Simulation summary

crystal, space group, case, functional, remark, result, measured
Zn₇CdS₄Se₄, P3m1, -, PET-OMat-S (machine-learned potential), -, lowest Γ-point phonon frequency excluding acoustic modes (imaginary reported as negative) 25.60 cm⁻¹; mean κ_lat (T = 300 K) 5.459 W/mK; phonon thermal conductivity perpendicular to the c-axis at 300 K 6.011 W/mK; lattice thermal conductivity κL along c at 300 K 4.356 W/mK; isotropic average of the lattice thermal conductivity tensor at 300 K in the absence of isotopic disorder 5.632 W/mK, -
NbGaO₄, C2/m, -, DD-r2SCANH+SOC, -, computed minimum direct band gap 6.517 eV, -
RhZn₇, Fm3̄m, -, MS2, doubtful, density of electronic states g(E) within roughly 0.2 eV on either side of the Fermi level 0.314 states/eV per atom, -
AuCsF₅, C2/m, -, HSE06 hybrid DFT, -, lowest Γ-point phonon frequency excluding acoustic modes (imaginary reported as negative) 45.41 cm⁻¹, -
AlRuMnW, F4̄3m, -, MACE-MPA-0 (machine-learned potential), -, bulk modulus K 248 GPa, -
Cu₂Ta, P6₃/mmc, -, DFT-LDA, doubtful: it includes the strain energy of another functional's geometry, enthalpy of formation 0.2 eV atom⁻¹, -
Cu₄PdSr, F4̄3m, -, DFT-LDA, -, density of electronic states g(E) within roughly 0.2 eV on either side of the Fermi level 0.232 states/eV per atom, -
V₂SiMoC₄, P3m1, -, DFT-LDA, -, density of electronic states g(E) within roughly 0.2 eV on either side of the Fermi level 0.534 states/eV per atom, -
ZnKRbO₂, I4mm, -, HSE06 hybrid DFT, -, computed minimum direct band gap 3.397 eV, -
beta-KrF₂, P4₂/mnm, P = 0.5 GPa, DD-PBE0, -, computed minimum direct band gap 7.402 eV, -
LuInGa2N4, P3m1, -, WC, -, enthalpy of formation -0.8 eV atom⁻¹, -
CuAgBr2Cl2, C2, -, rVV10+SOC, not the ground state, density of electronic states g(E) within roughly 0.4 eV on either side of the Fermi level 0.570 states/eV per atom; largest atomic spin magnetic moment 0.448 Bohr magnetons; maximum on-site orbital magnetic moment (absolute value) 0.022 Bohr magnetons, -
2H-WS2, P63/mmc, +1.2% shear strain between [0001] and [11-20], r2SCAN+D3(BJ), -, computed minimum direct band gap 1.896 eV, unstrained WS2 (P63/mmc): smallest direct gap = 1.97 eV (spectroscopic ellipsometry)
PbHg2MgTe3S, P1, -, DFT (PBEsol), -, conduction-band effective mass 0.44 m_0, -
Zn₄SSe₂Te, I4̄2m, -, DFT-LDA, -, bulk modulus K 70 GPa, -
Ta2WNb2C5, P3m1, -, DFT (PBEsol), -, electron-phonon resistivity at 300 K 55 μΩ cm, -
TaCuSn, P63/mmc, -, DFT (PBEsol), -, bulk modulus K 162 GPa, -
Zr2SSeTe2, P3m1, on the lattice of Mo2SSeTe2, HSE06+D3(BJ), -, computed electronic band gap 0.0 eV, -
Sc₄BS₃, Cmmm, -, DFT (PBEsol), -, electron-phonon resistivity at 300 K 19 μΩ cm, -
BCl₃, P6₃/m, P = 2 GPa, HSE06+D3, -, computed electronic band gap 5.8 eV, -
CuAg2Sn, I4/mmm, -, HSE06 hybrid DFT, -, enthalpy of formation 0.0 eV atom⁻¹, -
PdMn7, Fm-3m, -1% biaxial strain in the (001) plane, PBEsol+SOC, -, largest atomic spin magnetic moment 0.405 Bohr magnetons; maximum on-site orbital magnetic moment (absolute value) 0.006 Bohr magnetons, -
B₄PAs₂Sb, Pmm2, -, GFN1-xTB (tight binding), without LO-TO splitting, highest Γ-point phonon frequency 735 cm⁻¹, -
SnPbIn₂Rb₂, P4mm, shear strain of +5.4% between the [001] and [110] directions, r2SCAN meta-GGA, -, lowest Γ-point phonon frequency excluding acoustic modes (imaginary reported as negative) 30.67 cm⁻¹, -
Rb2CaCl2I2, I4/mmm, -, DFT-LDA, -, "lowest Γ-point phonon frequency excluding acoustic modes (imaginary reported as negative) 32.89 cm⁻¹; relative permittivity εr (electronic contribution, averaged over directions) 3.224; direction-averaged n(0) 1.796; ne − no 0.047", -
GaAlNa₂S₄, I4̄, -, HSE06 hybrid DFT, -, computed electronic band gap 4.3 eV, -
NaBaOH, P4/nmm, -, DFT (PBEsol), -, conduction-band effective mass 0.52 m_0, -
NiAs-type BaO, P6₃/mmc, -, B3LYP, -, cell volume per atom 21 A^3/atom, -
Ga₅P₂As₂Sb, I4̄m2, -, B3LYP, -, computed electronic band gap 1.5 eV, -
Zn₂SeTe, P4̄m2, -, r2SCAN meta-GGA, -, computed minimum direct band gap 1.476 eV, "ZnSe0.5Te0.5 (alloy, F-43m): band gap = 2.3 eV"
NaRb₃I₈, Cm, -, DFT (PBEsol), -, density 3.837 g/cc; average nearest-neighbor distance 3.193 angstrom; a 19.78 angstrom; b-axis lattice constant 6.589 angstrom; c 9.450 angstrom; conventional unit-cell parameter β 114.5 deg, -
W₃MoN₄, Amm2, -, r2SCAN meta-GGA, -, enthalpy of formation -0.2 eV atom⁻¹, -